DFT results

We ran DFT-PBE on rhombohedral TiKSe2 [R3m, #160] and found that its electronic DOS in a window of about ±0.2 eV centered on the Fermi energy is 0.450 states/eV per atom, its average electron speed at the Fermi level is 2.005 10⁵ m/s, its spin polarization near EF is 48.20 % and its largest atomic spin magnetic moment is 0.739 Bohr magnetons.
We ran DFT-PBEsol on hexagonal Co6MoTi [P-6m2, #187] (-2.4% biaxial strain in the (0001) plane) and found that its electronic DOS in a window of about ±0.2 eV centered on the Fermi energy is 0.891 states/eV per atom, its strain energy per atom is 23.83 meV atom⁻¹ and its half-trace of the in-plane stress tensor (compression negative) is -15.39 GPa.
We ran DFT-PBEsol on Ti2PdZn [P4/mmm] (+2% biaxial strain in the (001) plane, other dimensions held) and found that its electronic DOS in a window of about ±0.2 eV centered on the Fermi energy is 1.108 states/eV per atom, its average electron speed at the Fermi level is 2.584 10⁵ m/s, its strain energy per atom is 10.08 meV atom⁻¹ and its half-trace of the in-plane stress tensor (compression negative) is 5.555 GPa.
When tetragonal SnPbY6 [P4/mmm, #123] is calculated with DFT-PBEsol, the electronic DOS in a window of about ±0.2 eV centered on the Fermi energy is 1.515 states/eV per atom.
When PtFeCo3Ni3 [P4mm] (-1.5% biaxial strain in the (001) plane, other dimensions held) is calculated with DFT-PBE, the electronic DOS in a window of about ±0.2 eV centered on the Fermi energy is 1.125 states/eV per atom, the spin polarization near EF is -63.37 %, the largest atomic spin magnetic moment is 2.690 Bohr magnetons and the half-trace of the in-plane stress tensor (compression negative) is -7.327 GPa.
When L10 NiFe (+1% biaxial strain in the (001) plane) is calculated with rSCAN, the electronic DOS in a window of about ±0.2 eV centered on the Fermi energy is 0.629 states/eV per atom, the average electron speed at the Fermi level is 5.093 10⁵ m/s, the spin polarization near EF is -57.75 %, the largest atomic spin magnetic moment is 2.923 Bohr magnetons, the strain energy per atom is 1.724 meV atom⁻¹ and the half-trace of the in-plane stress tensor (compression negative) is 2.389 GPa. Experimentally, unstrained Fe0.5Ni0.5 (alloy, Fm-3m) has an ordered moment of 2.6 μB (for Fe, neutron diffraction and magnetometry).
When tetragonal GeZn3O4 [P4/mmm, #123] (on the lattice of CdZn3O4) is calculated with rev-vdW-DF2, the electronic DOS in a window of about ±0.2 eV centered on the Fermi energy is 0.064 states/eV per atom.
When monoclinic Al5In [C2/m, #12] is calculated with DFT-PBEsol, the electronic DOS in a window of about ±0.2 eV centered on the Fermi energy is 0.415 states/eV per atom.
When rhombohedral Sn2LaCaO6 [R32, #155] is calculated with DFT-PBE, the electronic DOS in a window of about ±0.2 eV centered on the Fermi energy is 0.117 states/eV per atom.
We ran DFT-PBE on BaAl4 [I4/mmm] (-4.5% biaxial strain in the (100) plane, other dimensions held) and found that its electronic DOS in a window of about ±0.2 eV centered on the Fermi energy is 0.271 states/eV per atom, its strain energy per atom is 44.34 meV atom⁻¹ and its half-trace of the in-plane stress tensor (compression negative) is -7.392 GPa.
When tetragonal IrRu [P4/mmm, #123] is calculated with DFT-r2SCAN, the electronic DOS in a window of about ±0.2 eV centered on the Fermi energy is 0.885 states/eV per atom and the average electron speed at the Fermi level is 7.132 10⁵ m/s.
When cubic PbInPtCu [F-43m, #216] (on the lattice of LiPtInPb) is calculated with DFT-PBE, the electronic DOS in a window of about ±0.2 eV centered on the Fermi energy is 0.531 states/eV per atom and the average electron speed at the Fermi level is 7.730 10⁵ m/s.
When tetragonal SnKO3 [P4mm, #99] (+3.6% shear strain between [100] and [001]) is calculated with DFT-r2SCAN, the electronic DOS in a window of about ±0.2 eV centered on the Fermi energy is 0.991 states/eV per atom, the strain energy per atom is 1.696 meV atom⁻¹ and the shearing stress (τ) is 0.913 GPa.
When tetragonal TaRuBa2O6 [P4/mmm, #123] is calculated with DFT-r2SCAN (remark: doubtful), the electronic DOS in a window of about ±0.2 eV centered on the Fermi energy is 0.195 states/eV per atom and the spin polarization near EF is -79.28 %.
When h-Al2Ti (+2% uniaxial strain along [010]) is calculated with DFT-PBEsol, the electronic DOS in a window of about ±0.2 eV centered on the Fermi energy is 0.458 states/eV per atom.
When orthorhombic CoFeB2 [Pmn2_1, #31] is calculated with r2SCAN+rVV10, the electronic DOS in a window of about ±0.2 eV centered on the Fermi energy is 0.446 states/eV per atom, the spin polarization near EF is -51.88 % and the largest atomic spin magnetic moment is 1.853 Bohr magnetons.
When alpha-Zr is calculated with WC, the electronic DOS in a window of about ±0.2 eV centered on the Fermi energy is 1.028 states/eV per atom and the average electron speed at the Fermi level is 3.338 10⁵ m/s.
When Li6CuGa [P-6m2] is calculated with WC, the electronic DOS in a window of about ±0.2 eV centered on the Fermi energy is 0.375 states/eV per atom.
When fluorite-type CuAl2 is calculated with DFT-r2SCAN, the electronic DOS in a window of about ±0.2 eV centered on the Fermi energy is 0.270 states/eV per atom and the average electron speed at the Fermi level is 11.88 10⁵ m/s.
When trigonal Sn2CuAu [P-3m1, #164] (+1.6% biaxial strain in the (0001) plane) is calculated with DFT-PBE, the electronic DOS in a window of about ±0.2 eV centered on the Fermi energy is 0.348 states/eV per atom, the average electron speed at the Fermi level is 10.89 10⁵ m/s, the strain energy per atom is 4.352 meV atom⁻¹ and the half-trace of the in-plane stress tensor (compression negative) is 2.070 GPa.
We ran DFT (LDA) on tetragonal SnPb2Ge [P-4m2, #115] and found that its electronic DOS in a window of about ±0.2 eV centered on the Fermi energy is 0.190 states/eV per atom, its average electron speed at the Fermi level is 6.806 10⁵ m/s, its Hill shear modulus is 17.03 GPa, its VRH Young's modulus is 44.96 GPa, its stiffness matrix element C11 is 67.02 GPa and its stiffness matrix element C12 is 24.28 GPa.
When orthorhombic WTaCN [Pmm2, #25] is calculated with MS2, the electronic DOS in a window of about ±0.2 eV centered on the Fermi energy is 0.073 states/eV per atom.
When TiRhPdSn [F-43m] (at 15 GPa) is calculated with DFT-PBE, the electronic DOS in a window of about ±0.2 eV centered on the Fermi energy is 0.821 states/eV per atom and the average electron speed at the Fermi level is 2.597 10⁵ m/s.
When fluorite IrO2 [Fm-3m, #225] is calculated with DFT (LDA), the electronic DOS in a window of about ±0.2 eV centered on the Fermi energy is 0.477 states/eV per atom and the average electron speed at the Fermi level is 4.559 10⁵ m/s.
We ran DFT (LDA) on tetragonal AlCu2Ru [P4/mmm, #123] and found that its electronic DOS in a window of about ±0.2 eV centered on the Fermi energy is 0.685 states/eV per atom and its average electron speed at the Fermi level is 3.203 10⁵ m/s.
When trigonal MoCrTaC3 [P3m1, #156] (+2% biaxial strain in the (0001) plane, other dimensions held) is calculated with DFT-PBE, the electronic DOS in a window of about ±0.2 eV centered on the Fermi energy is 0.471 states/eV per atom, the spin polarization near EF is -1.72 %, the largest atomic spin magnetic moment is 1.701 Bohr magnetons, the strain energy per atom is 16.73 meV atom⁻¹ and the half-trace of the in-plane stress tensor (compression negative) is 12.64 GPa.
When orthorhombic TiHfC2 [Pmmn, #59] is calculated with DFT-PBE, the electronic DOS in a window of about ±0.2 eV centered on the Fermi energy is 0.148 states/eV per atom.
When cubic RuSrO3 [Pm-3m, #221] is calculated with DFT-PBEsol, the electronic DOS in a window of about ±0.2 eV centered on the Fermi energy is 0.590 states/eV per atom, the spin polarization near EF is 8.87 % and the largest atomic spin magnetic moment is 0.945 Bohr magnetons. Experimentally, RuSrO3 (Pnma) has an ordered moment of 1.4 μB (for Ru, neutron powder diffraction).
When cubic GaPtMg2 [F-43m, #216] is calculated with DFT-r2SCAN, the electronic DOS in a window of about ±0.2 eV centered on the Fermi energy is 0.248 states/eV per atom and the average electron speed at the Fermi level is 10.60 10⁵ m/s.
We ran DFT-r2SCAN on a free-standing 2D crystal of CeOTe (remark: doubtful) and found that its electronic DOS in a window of about ±0.2 eV centered on the Fermi energy is 0.719 states/eV per atom.
When trigonal Ni3FeSi2 [P-3m1, #164] (at 12 GPa) is calculated with WC, the electronic DOS in a window of about ±0.2 eV centered on the Fermi energy is 0.570 states/eV per atom, the spin polarization near EF is -14.88 % and the largest atomic spin magnetic moment is 0.629 Bohr magnetons.
When cubic InPt4Gd [F-43m, #216] (-0.75% biaxial strain in the (001) plane) is calculated with rSCAN, the electronic DOS in a window of about ±0.2 eV centered on the Fermi energy is 0.516 states/eV per atom, the spin polarization near EF is 6.17 % and the largest atomic spin magnetic moment is 6.784 Bohr magnetons.